DFT results

Calculations on AlIn3PAs3 (Pm) with revPBE (remark: doubtful: it includes the strain energy of another functional's geometry) yield a mixing energy relative to In4PAs3 and Al4PAs3 in the Pm structure of 16.22 meV/atom. Calculations on the (001) surface of cubic ZrN (film thickness 9.2 Å) with DFT (PBE) yield a nearest-neighbor distance averaged over all atoms of 2.224 Å, a separation of the film's two opposite outermost atomic planes of 6.970 Å and a minimum nearest-neighbour distance of 2.146 Å. Calculations on a neutral carbon self-interstitial (C_i) in ordered Sn0.2Si0.8C (P3m1) (calculated in a cell of 30 atoms) with HSE06@PBE yield a total magnetic moment per cell of 2 μ_B and a largest atomic spin magnetic moment of 0.232 μ_B. With DFT (PBE), we obtain for ordered AlAs0.5Sb0.5 (R3m) (remark: without LO-TO splitting) a highest optical phonon frequency at Γ of 346 cm⁻¹. With DFT-LDA, we obtain for the (11-20) surface of niobium phosphide (NbP) (P-6m2) (film thickness 9.9 Å) (remark: doubtful: it includes the strain energy of another functional's geometry) a surface energy per unit area of 2.74 J m⁻². Calculations on Cd substituting for In in InAl2P3 (Cm) (1 in 6) with DFT (PBE) yield a unit-cell parameter a of 6.899 Å, a cell length b of 11.96 Å, a lattice parameter c of 6.540 Å, a ⟨dNN⟩ (dopant site, 4-fold coordination) of 2.579 Å and a ΔV/V (per-atom volumes) of -0.091 %. In experiments on ZnSiN2 (Pna21), a = 5.246, b = 6.28, c = 5.022 Å (powder XRD, on the paper's own axes). Calculations on orthorhombic ZnSiN2 (Pna21) with DFT (PBE) yield a unit-cell parameter a of 5.282 Å, a cell length b of 6.305 Å and a lattice parameter c of 5.069 Å. Calculations on the Ni-Cu-Sn compound Ni2CuSn (Cmcm) with MACE-MPA-0 (machine-learned potential) (remark: without LO-TO splitting) yield a highest optical phonon frequency at Γ of 230 cm⁻¹. Calculations on a sheet of Sn3Se4S2 with DFT (PBEsol) yield a conduction band minimum below the vacuum level of 5.21 eV. With DFT-LDA, we obtain for the (100) surface of ordered Hg0.8Zn0.2Te (Imm2) (film thickness 4.5 Å) a nearest-neighbor distance averaged over all atoms of 2.641 Å, a separation of the film's two opposite outermost atomic planes of 2.897 Å and a minimum nearest-neighbour distance of 2.518 Å. With PET-OMAD-S+D3(BJ) (machine-learned potential), we obtain for a 2D sheet of InSbSeTe2 (R3m) (layer count 1) an E_form of -0.08 eV per atom. Calculations on MgZnSSe (P3m1) with MACE-MPA-0 (machine-learned potential) yield an average volume per atom of 23.5 Å^3/atom.